Simulation summary

PbBrI, 2D form by HSE06@PBE (remark: doubtful) → conduction band minimum below the vacuum level 3.77 eV
tetragonal TaTiPb₂O₆ (P4/mmm, tetragonal), at 12 GPa by LAK → calculated band gap E_g 0.00 eV
orthorhombic ZrSiO₄ (Cmmm, orthorhombic) by GW (G0W0 from PBE) → calculated lowest direct bandgap 3.215 eV
monoclinic ordered Sc₀.₅Al₀.₅N (C2/m, monoclinic), +4.5% shear strain between [010] and [100] by DFT (LDA) → hole effective mass (harmonic mean over directions) 0.415 m₀, strain-induced change in total energy 9.304 meV/atom, shearing stress (τ) 6.896 GPa
cubic IrScCaSrO₆ (F4̄3m, cubic) by DFT-PBEsol → ρ_calc 6.180 g/cm^3, mean nearest-neighbour (NN) spacing 2.115 angstrom, lattice parameter a 7.912 angstrom, average Ir-site bond length (6 nearest neighbors) 1.932 angstrom
trigonal PbSi₅C₅Sn (P3m1, trigonal), +1.6% biaxial strain in the (0001) plane, other dimensions held by DFT (LDA) → DOS near E_F (about ±0.4 eV) 0.141 states/eV per atom
Nowotny–Juza ZnLiP, +0.75% uniaxial strain along [110] by DFT-PBEsol → lowest zone-center optical phonon frequency (negative if imaginary) 229.7 1/cm, average high-frequency dielectric constant 10.02, isotropically averaged refractive index n(λ → ∞) 3.166
trigonal SnInAg₂ (P3m1, trigonal), +1.6% biaxial strain in the (0001) plane by optB88-vdW → calculated band gap E_g 0.00 eV
CaH₄ZnO₄, 2D form, +1% biaxial strain in its plane by GLLB-SC (remark: doubtful) → hole effective mass (harmonic mean over directions) 1.535 m₀
monoclinic Rb₂TeO₃ (C2/m, monoclinic), +1% biaxial strain in the (010) plane by DFT-PBEsol → cell volume per atom 23.4 Å³/atom [observed: unstrained Rb2TeO3 (C2/m): volume = 22.73 Å³/atom (diffraction)]
monoclinic Sn₆C₅ (C2/m, monoclinic) by DFT (LDA) → DOS near E_F (about ±0.4 eV) 0.298 states/eV per atom
YSc2N3 (P-3m1), +2% uniaxial strain along [0001] by PW91 (remark: without LO-TO splitting) → highest-frequency Γ mode without LO–TO splitting 591 1/cm
Cu3Al5 (Pm), -3.6% biaxial strain in the (001) plane by DFT (LDA) → calculated band gap E_g 0.00 eV
orthorhombic YLaO₃ by DFT-PBEsol → effective mass of electrons 2.02 m₀
hexagonal FeGe, spins ferromagnetic by DFT-PBE → cell volume per atom 14.4 Å³/atom [observed: FeGe (P213): volume = 12.89 Å³/atom (diffraction)]
CaTiO3 (Pm-3m) by DFT-PBE → heat of formation -3.06 eV per atom [observed: CaTiO3 (Pnma): formation enthalpy = -1660.6 kJ/mol, or -3.4422 eV/atom (298 K)]